Within DFT (r2SCAN), the (100) surface plane of Nb4Au (space group C2/m) (13.4 Å film) is found to have a work function φ of 3.51 eV.

The (001) surface of V (space group Pm-3n) (8.9 Å film) was studied in hybrid DFT (HSE06), where its work function φ equals 4.29 eV. In experiments on V (Im-3m), the work function is 4.3 eV.

Ni substituting for Ta in Ta (space group Im-3m) (1 in 32) was studied in DFT (LDA) (remark: doubtful), where its near-Fermi-level density of states (DOS, window half-width ≈ 0.4 eV) equals 1.226 states/eV per atom.

The (101) surface plane of BaIr2B2 (space group I4/mmm) (7.4 Å film) was studied in DFT (PBEsol), where its specific surface energy equals 1.62 J/m^2.

The (11-20) surface of Hf3TiBi2P2 (space group P3m1) (9.4 Å film) was studied in r2SCAN+SOC, where its near-Fermi-level density of states (DOS, window half-width ≈ 0.2 eV) equals 0.417 states/eV per atom.

Ir4Rh6Ni3Pt (space group P1) was studied in DFT (PBEsol), where its near-Fermi-level density of states (DOS, window half-width ≈ 0.4 eV) equals 1.365 states/eV per atom and its ΔH_mix relative to Ir2Rh3Pt2 (C2/m) and Ir2Rh3Ni2 (C2/m) equals 2.644 meV atom⁻¹.

Within DFT (PBEsol), Ga3Al2BAs6 (space group P1) is found to have a calculated largest Eg near the Fermi energy of 0.329 eV and a calculated energy gap between occupied and unoccupied states of 0.329 eV.

Within DFT (PBEsol), Se substituting for S (2-fold site) in NaH2S2O4 (space group C2) (1 in 8) (remark: doubtful: the cell isn't fully relaxed) is found to have a substitution energy of 0.24 eV.